Computed values

- W2IrCu (space group I4/mmm, No. 139): TPSS (remark: doubtful: it includes the strain energy of another functional's geometry) E_f 0.16 eV per atom
- NaSbS2 (space group C2/c), on the lattice of NaAsS2: DFT (PBEsol) (remark: doubtful: the gap is so narrow that the bands may be crossed or inverted) theoretical E_gap 0.14 eV; vs experimental value: unstrained NaSbS2 (monoclinic, C2/c): band gap 1.73 eV (powder, 300 K, UV-Vis diffuse reflectance)
- K2ScInO4 (space group P2/m): DFT (r2SCAN) cell length a 5.657 angstrom, lattice constant b 3.256 angstrom, cell parameter along the c axis 6.411 angstrom, mass per unit volume 4.448 g cm⁻³, mean NN distance 2.304 angstrom, cell angle beta (conventional cell) 107.3 degrees
- Zr2Mo3Al (space group R-3m, No. 166): BEEF-vdW volume per atom 18.1 Å³ per atom
- InAl5As3Bi3 (space group P3m1): DFT (PBEsol) B0 52 GPa
- RuAg3 (space group P-6m2, No. 187): PBEsol+DMFT theoretical E_gap 0.00 eV
- CaLaN4 (space group C2): SCAN+rVV10 (remark: doubtful: it includes the strain energy of another functional's geometry) E_f -0.93 eV per atom
- ordered SnS0.5Te0.5Se (space group Cm, No. 8): HSE06+D3(BJ) E_f -0.27 eV per atom
- bilayer nickelate La3Ni2O6: vdW-DF-cx DOS near EF (about ±0.4 eV) 0.422 states/eV per atom
- SnZrGe2O7 (space group C2, No. 5): hybrid DFT (HSE06) E_f -2.08 eV per atom
- ordered Hf0.5Ti0.5Mn2 (space group F-43m, No. 216): DFT (PBEsol) volume per atom 12.9 Å³ per atom
- CsNa2RhCl6 (space group R-3, No. 148), pressurized to 6 GPa: N12-SX theoretical E_gap 3.82 eV
- Ti4Fe (space group I4/m), +1.6% biaxial strain in the (001) plane, other dimensions held: BEEF-vdW DOS near EF (about ±0.2 eV) 1.376 states/eV per atom, total energy per atom referenced to zero strain 5.792 meV/atom, average in-plane stress (tensile positive) 4.449 GPa
- NbPt2 (space group Immm, No. 71), biaxial ε∥ = -0.8%, (001) plane: hybrid DFT (HSE06) (remark: without LO-TO splitting) highest Γ-point phonon frequency 207 cm⁻¹
- Na2CdSnS4 (space group I-4, No. 82), shear strain of +2.25% between the [110] and [001] directions: DFT (r2SCAN) static relative permittivity 7.3
- Y3IrZn2 (space group P4/mmm): BEEF-vdW E_f -0.56 eV per atom